Calculated properties

- ZrNb3CrN5 (space group Imm2): DFT-PBEsol net magnetic moment μ 0.15 μB/atom
- IrNi6Au (space group P4/mmm): SevenNet-0 (machine-learned potential) ΔH_f 0.06 eV per atom
- Sc4Te3S4 (space group C2/m), on the lattice of Y4Te3S4: hybrid DFT (HSE06) average nearest-neighbor distance ⟨d_NN⟩ 2.670 Å, mean distance d_avg of the 7 nearest atoms from the Sc site 2.936 Å
- CrRu2Ir6 (space group C2/m), biaxial ε_∥ = +0.8%, (001) plane: DFT (LDA) mean density of states in a window of roughly ±0.2 eV centred on E_F 0.934 states/eV per atom
- V6Ga2C (space group P4/mmm): PET-OMat-S (machine-learned potential) Hill shear modulus 64.62 GPa, Hill Young's modulus E_H 172.7 GPa, C11 266.5 GPa, C12 122.1 GPa, C13 139.3 GPa, C33 246.0 GPa
- alpha-Zn2V2O7: r²SCAN+rVV10 average volume per atom 12.8 Å3/atom [experiment: Zn2V2O7 (C2/m): volume 12.71 Å³/atom (diffraction)]
- Ta2MnPd9 (space group I4/mmm), I4/mmm configuration, 67% heteroatomic pairs: PBEsol+DMFT (remark: not the ground state) largest paramagnetic-state d-shell local moment at long times 3.989 μ_B, maximum equal-time d-shell moment 4.054 μ_B
- LaIn2BiSe4 (space group P2/m), biaxial ε_∥ = +1.2%, (010) plane: DFT (r2SCAN) lattice parameter a 7.576 Å, lattice parameter b 4.293 Å, c lattice constant 8.056 Å, mass per unit volume 5.968 g cm⁻³, average nearest-neighbor distance ⟨d_NN⟩ 3.071 Å, minimum first-shell coordination distance d_min of In 3.281 Å
- Mn4CuC2As (space group P-6m2): DFT (r2SCAN) mass per unit volume 7.059 g cm⁻³, average nearest-neighbor distance ⟨d_NN⟩ 2.143 Å, lattice parameter a 2.943 Å, c lattice constant 11.98 Å, mean distance d_avg of the 12 nearest atoms from the Cu site 2.784 Å
- CsIrS2 (space group R3m): MACE-MPA-0 (machine-learned potential) ΔH_f -0.60 eV per atom
- KInSe2 (space group I-42d): DFT (LDA) (remark: doubtful: it relaxed to a cell whose proportions differ from the given one's by over 8%) average volume per atom 30.2 Å3/atom [experiment: KInSe2 (C2/c): volume 31.17 Å³/atom (diffraction)]
- 33R-SiC (space group R3m), +2.4% biaxial strain in the (10-10) plane, other dimensions held: DFT-PBEsol electron band mass 0.49 mₑ [experiment: unstrained SiC (alpha, wurtzite, P63mc): electron mass 0.6 m_e (300 K)]
- CO2 (space group Pbcn): r²SCAN+D3(BJ) (remark: without LO-TO splitting) ω_max(Γ) 2403 cm^-1 [experiment: CO2 (alpha-CO2 (cubic), Pa-3): highest zone-centre phonon 2344 cm⁻¹ (film, 65 K, infrared transmission spectroscopy)]
- CuZnGaSe3 (space group Cc): BEEF-vdW (remark: doubtful: it includes the strain energy of another functional's geometry) energy relative to the Cm ordering with 71% unlike pairs -1.377 meV per atom
- CBr4 (space group I-42m), at 2 GPa: DFT (LDA) electron band mass 0.78 mₑ
- HfMo2S8 (space group P-3m1): rev-vdW-DF2 (remark: doubtful: it relaxed to a cell whose proportions differ from the given one's by over 8%) average volume per atom 24.8 Å3/atom
- C8H18As2O4 (space group C2/m): HISS electron band mass 1.90 mₑ
- LaFeSe3 (space group Pnma), no spin: DFT-PBEsol theoretical band gap 0.00 eV
- ordered ScTe0.5S0.5 (space group R3m): PET-OMat-S (machine-learned potential) ΔH_f -1.53 eV per atom
- Rb2SrCdAs2 (space group P-4m2): hybrid DFT (HSE06) theoretical band gap 1.08 eV
- NbMo4 (space group C2/m): DFT-PBEsol average volume per atom 15.7 Å3/atom
- ordered PbZnSe0.5Te1.5 (space group P3m1): r²SCAN+rVV10 theoretical E_g (direct) 0.817 eV
- PtPd2Cu (space group P4/mmm): MS2 mean density of states in a window of roughly ±0.2 eV centred on E_F 0.932 states/eV per atom, average Fermi velocity 4.050 10⁵ m/s
- ordered Si0.5Ge2.5N4 (space group Pm), under +3.6% shear between [001] and [010]: DFT (LDA) (remark: doubtful) harmonic average of the effective mass of holes over crystal directions 6.604 mₑ
- Pt5Cu7 (space group Cm), -1.5% biaxial strain in the (001) plane: vdW-DF-C09 mean density of states in a window of roughly ±0.4 eV centred on E_F 0.614 states/eV per atom
- NaAuCl4 (space group C2/c): SCAN (remark: doubtful: it includes the strain energy of another functional's geometry) ΔH_f -1.05 eV per atom
- TiW (space group I41/amd): PBEsol+DMFT largest paramagnetic-state d-shell local moment at long times 0.247 μ_B, maximum equal-time d-shell moment 1.632 μ_B, mass enhancement m*/m 1.163
- YOI (space group R-3m): r²SCAN+D3(BJ) incompressibility 38 GPa
- Mg2Cd5Te7 (space group R3m): PET-MAD-S 1.6 (machine-learned potential) average volume per atom 34.7 Å3/atom
- SrSn2Sb2 (space group R-3m): MACE-MPA-0 (machine-learned potential) incompressibility 37 GPa
- Ta3Fe5 (space group Cmmm): DFT-PBEsol average volume per atom 12.9 Å3/atom
- CaCoIn2 (space group Cmcm), same cell size and shape as CaIrIn2: optPBE-vdW mean density of states in a window of roughly ±0.2 eV centred on E_F 0.805 states/eV per atom